{"compound": "hexagonal TlMo3Te3", "space_group": "#176", "method": "r2SCAN+rVV10", "volume per atom [Å3/atom]": 25.8, "expt.": "volume = 25.20 Å³/atom (diffraction)"}